Within GGA-PBEsol, CuCo<sub>7</sub>Ta<sub>3</sub>Nb in P3m1 is found to have a theoretical density of 12.48 g cm⁻³, an average nearest-neighbor distance of 2.468 Å, a unit cell dimension a of 4.734 Å, a c of 7.621 Å and an average distance from the Nb site to its 16 nearest neighbors of 2.804 Å. half-Heusler PbNiTi was studied in r²SCAN, where its theoretical density equals 9.626 g cm⁻³, its average nearest-neighbor distance equals 2.600 Å, its unit cell dimension a equals 6.005 Å and its average distance from the Ni site to its 8 nearest neighbors equals 2.600 Å. Nb2MoVS8 in Pmm2 was studied in r2SCAN+D3(BJ), where its theoretical density equals 4.368 g cm⁻³, its average nearest-neighbor distance equals 2.410 Å, its unit cell dimension a equals 3.266 Å, its lattice parameter b equals 12.14 Å, its c equals 5.648 Å and its average distance from the Mo site to its 6 nearest neighbors equals 2.417 Å. Within GGA-PBEsol, Ni<sub>2</sub>CoFe in Imm2 is found to have a theoretical density of 9.131 g cm⁻³, an average nearest-neighbor distance of 2.452 Å, a unit cell dimension a of 2.470 Å, a lattice parameter b of 8.039 Å, a c of 4.253 Å and an average distance from the Fe site to its 12 nearest neighbors of 2.464 Å. Within r²SCAN, LuGaAl2O6 in P4/mmm is found to have a theoretical density of 6.805 g cm⁻³, an average nearest-neighbor distance of 1.968 Å, a unit cell dimension a of 5.133 Å, a c of 3.655 Å and an average distance from the Ga site to its 12 nearest neighbors of 2.576 Å. Within r²SCAN, Hf2Pt3Cu3 in Pmmm is found to have a theoretical density of 15.44 g cm⁻³, an average nearest-neighbor distance of 2.749 Å, a unit cell dimension a of 3.967 Å, a lattice parameter b of 4.018 Å, a c of 7.644 Å and an average distance from the Cu site to its 12 nearest neighbors of 2.781 Å. Within r²SCAN, Nb5Se3S in Cm is found to have a theoretical density of 7.330 g cm⁻³, an average nearest-neighbor distance of 2.589 Å, a unit cell dimension a of 13.89 Å, a lattice parameter b of 3.415 Å, a c of 9.742 Å and a β angle of the conventional unit cell of 134.0 °. Within r²SCAN, Mo<sub>2</sub>VHfN<sub>4</sub> in P3m1 is found to have a theoretical density of 9.804 g cm⁻³, an average nearest-neighbor distance of 2.151 Å, a unit cell dimension a of 2.885 Å, a c of 11.21 Å and an average distance from the Hf site to its 6 nearest neighbors of 2.246 Å. AlIn<sub>6</sub>P<sub>2</sub>Sb<sub>5</sub> in R3m was studied in r²SCAN, where its theoretical density equals 5.216 g cm⁻³, its average nearest-neighbor distance equals 2.683 Å, its unit cell dimension a equals 4.462 Å, its c equals 76.81 Å and its average distance from the Al site to its 4 nearest neighbors equals 2.570 Å. Within r²SCAN, MoAl5 in R-3c is found to have a theoretical density of 4.216 g cm⁻³, an average nearest-neighbor distance of 2.713 Å, a unit cell dimension a of 4.901 Å, a c of 26.23 Å and a shortest Mo nearest-neighbor distance of 2.714 Å. Experiment gives it a = 4.951, c = 26.23 Å (diffraction). Experiment gives MoAl5 (phase not stated) a density of 3.981 g/cm³ (X-ray). Within HSE06+D3, C<sub>5</sub>H<sub>8</sub>S<sub>3</sub> in C2/c is found to have a theoretical density of 1.399 g cm⁻³, an average nearest-neighbor distance of 1.238 Å, a unit cell dimension a of 11.64 Å, a lattice parameter b of 7.733 Å, a c of 9.208 Å and a β angle of the conventional unit cell of 109.8 °. NiPt<sub>2</sub>Ta<sub>3</sub> in P2<sub>1</sub>/m was studied in GGA-PBEsol, where its theoretical density equals 17.25 g cm⁻³, its average nearest-neighbor distance equals 2.590 Å, its unit cell dimension a equals 5.234 Å, its lattice parameter b equals 4.191 Å, its c equals 8.732 Å and its β angle of the conventional unit cell equals 94.31 °. In<sub>2</sub>Ge<sub>2</sub>Te<sub>7</sub> in C2/m was studied in GGA-PBEsol, where its theoretical density equals 5.351 g cm⁻³, its average nearest-neighbor distance equals 2.792 Å, its unit cell dimension a equals 13.57 Å, its c equals 8.584 Å, its β angle of the conventional unit cell equals 127.8 ° and its mean first-shell distance at the Te site equals 2.846 Å. Within r²SCAN, Mn<sub>4</sub>BaO<sub>7</sub> in P6<sub>3</sub>/m (remark: not the ground state) is found to have a theoretical density of 4.906 g cm⁻³, an average nearest-neighbor distance of 2.010 Å, a unit cell dimension a of 5.094 Å, a c of 14.13 Å and a mean first-shell distance at the Mn site of 1.946 Å. Li7Sn in P-1 was studied in r²SCAN, where its theoretical density equals 1.831 g cm⁻³, its average nearest-neighbor distance equals 2.824 Å, its unit cell dimension a equals 5.030 Å, its lattice parameter b equals 5.121 Å, its c equals 6.129 Å and its average distance from the Sn site to its 12 nearest neighbors equals 2.943 Å. Within r²SCAN, Ti3Co4Rh in R-3m is found to have a theoretical density of 8.034 g cm⁻³, an average nearest-neighbor distance of 2.392 Å, a unit cell dimension a of 4.104 Å, a c of 20.50 Å and an average distance from the Rh site to its 14 nearest neighbors of 2.689 Å.